Computed values

DFT (PBEsol) predicts that K3RbH4 (space group Pm-3m) has an electron effective mass m* of 0.50 m0.
HSE06 hybrid DFT predicts that Ga3Al3As4P2 (space group P1) has a computed band gap E_g of 2.15 eV.
Measurements on NaMgAs (P4/nmm) find a = 4.422 Å. DFT (PBE) gives NaMgAs (space group P4/nmm) a cell length a of 4.423 angstrom, a lattice constant c of 7.175 angstrom, a crystallographic density D_x of 2.892 g cm⁻³, a mean distance to the closest neighbouring atom of 2.799 angstrom and a separation of the closest pair of atoms of 2.705 angstrom.
mBJ gives Cs4GaB3Se12 (space group P1) an electron effective mass m* of 2.66 m0.
DFT (PBE) gives a sheet of NbMoS4 (space group Cm) (2-layer) (remark: doubtful) a work function φ of 5.91 eV.
DFT (PBE) predicts that the (110) surface of RbKBrI (space group P4/mmm) (14.1 Å film) has a mean distance to the closest neighbouring atom of 3.499 angstrom, a slab thickness between the outermost nuclei of 10.86 angstrom and a separation of the closest pair of atoms of 3.439 angstrom.
PET-OMat-S (machine-learned potential) predicts that Co4Cu (space group Immm) has a formation energy from the elements of 0.08 eV per atom.
DFT (PBEsol) predicts that Li4Ag8Zn3Ga (space group Pm-3m) (remark: doubtful: the k-mesh, or the interpolation on it, may be too coarse) has a density of states N(E) averaged over approximately E_F ± 0.4 eV of 0.298 states/eV per atom and a ΔE_mix vs. Fm-3m LiAg2Ga and Fm-3m LiAg2Zn of -0.633 meV atom⁻¹.
DFT-LDA predicts that TiO(11-20) (space group P-6m2) (4.2 Å thick) (remark: doubtful: it includes the strain energy of another functional's geometry) has an E_surf of 2.78 J/m2.
vdW-DF-C09 gives TiNb2N3(010) (space group Cmcm) (7.6 Å thick) (remark: doubtful: it includes the strain energy of another functional's geometry) an E_surf of 2.79 J/m2.
RPBE gives the (010) surface of CdCoF4 (space group Cmmm) (13.9 Å film) an E_surf of 0.40 J/m2.
MACE-MPA-0 (machine-learned potential) predicts that Mg2CdZnCu2O6 (space group Cm) has a bulk elastic modulus of 110 GPa.
PET-OMat-S (machine-learned potential) gives RuNi3 (space group Pmmn) (remark: without LO-TO splitting) an ω_max(Γ) of 277 cm⁻¹.
DFT (PBEsol) predicts that neutral V_Sc (site 2 of 2) in Sc2InGaO6 (space group R3) (40-atom simulation cell) has a total spin moment m_s of the cell of 2.998 μ_B and a largest single-site spin moment (m_max) of 0.428 μ_B.
DFT (PBEsol) predicts that neutral V_Ta in Ta2NbWAl12 (space group Pmmm) (32-atom simulation cell) (remark: doubtful: the average over energy may be far from the value at the Fermi level itself, and can even change the other way) has a density of states N(E) averaged over approximately E_F ± 0.4 eV of 0.284 states/eV per atom.
B3PW91 gives Pb4Se3S (space group Pm-3m) a computed band gap E_g of 1.17 eV.
DFT (PBE) gives Si3Ge2Sn(11-20) (space group P3m1) (H-capped slab of thickness 8.1 Å) an excess energy per unit surface area vs. the bulk and free H2 molecules of 0.140 J/m2.
PBEsol+D3 gives a sheet of CdCl2 (space group R-3m) (3-layer) an electron affinity χ of 3.91 eV.
r2SCAN meta-GGA predicts that GeSn2Si3N8 (space group Pm) has an ε_∞ (isotropic average) of 4.701 and an orientationally averaged refractive index in the long-wavelength limit of 2.168.
MACE-MPA-0 (machine-learned potential) gives Sr2Pb2ZrSnTi2O12 (space group I4mm) (remark: doubtful: the cell and its end members may not have kept one structure) a ΔE_mix vs. P4mm SrPbZrTiO6 and P4mm SrPbSnTiO6 of -0.744 meV atom⁻¹.
Experiment gives LiNbO3 (R3c) a volume of 10.62 Å³/atom (diffraction). MACE-MPA-0+D3(BJ) (machine-learned potential) predicts that trigonal LiNbO3 has an atomic volume of 10.8 Å3/atom.
revPBE+D3(BJ) predicts that CrB-type CaSi(001) (space group Cmcm) (9.7 Å thick) has a work function φ of 3.44 eV.
DFT (PBE) predicts that a (010) film of Fe2Co (~8 Å thick ({110} of the parent cubic lattice), outermost Fe replaced by Mn) has a magnetic moment of 2.47 μB/atom.
DFT (PBEsol) predicts that ScTaO4 (space group Pc) has a cell length a of 5.011 angstrom, a b lattice parameter of 5.074 angstrom, a lattice constant c of 5.140 angstrom, a crystallographic density D_x of 7.464 g cm⁻³, a mean distance to the closest neighbouring atom of 1.998 angstrom and an angle between the a and c axes of the conventional cell of 99.27 °.
r²SCAN+rVV10 predicts that the (10-10) surface of MgZnSe2 (space group R-3m) (6.6 Å film) (remark: doubtful: it includes the strain energy of another functional's geometry) has an E_surf of 0.66 J/m2.
DFT (PBE) predicts that neutral Ge_Si in Ge5Si (space group Cm) (Ge-rich limit, 24-atom supercell under +1.5% (11-20) biaxial strain ({110} of the parent cubic lattice)) has a defect formation enthalpy ΔH_f of 0.06 eV.
DFT (PBEsol) predicts that CoNiSi2(010) (space group Pmn2_1) (10.4 Å thick) has a work function φ of 4.99 eV.
revPBE gives Fe2As(001) (space group P4/nmm) (11.6 Å thick) a magnetic moment of 1.15 μB/atom.
DFT (PBE) predicts that NbW (space group Pm-3m) has an atomic volume of 16.9 Å3/atom.
PBE+D3(BJ) predicts that Ga3As2Sb(010) (space group Imm2) (6.3 Å thick) has an electron affinity χ of 4.54 eV.
Measurements on Ni (Fm-3m) find a mean surface energy of 1.86 J/m² (in ultra high vacuum or helium). SevenNet-0 (machine-learned potential) predicts that fcc Ni(001) (19.3 Å thick) has an E_surf of 1.94 J/m2.
MACE-MPA-0 (machine-learned potential) gives YSc3Si6N8O6 (space group Cm) (remark: doubtful: the cell and its end members may not have kept one structure) a ΔE_mix vs. P-421m Y2Si3N4O3 and P-421m Sc2Si3N4O3 of -4.956 meV atom⁻¹.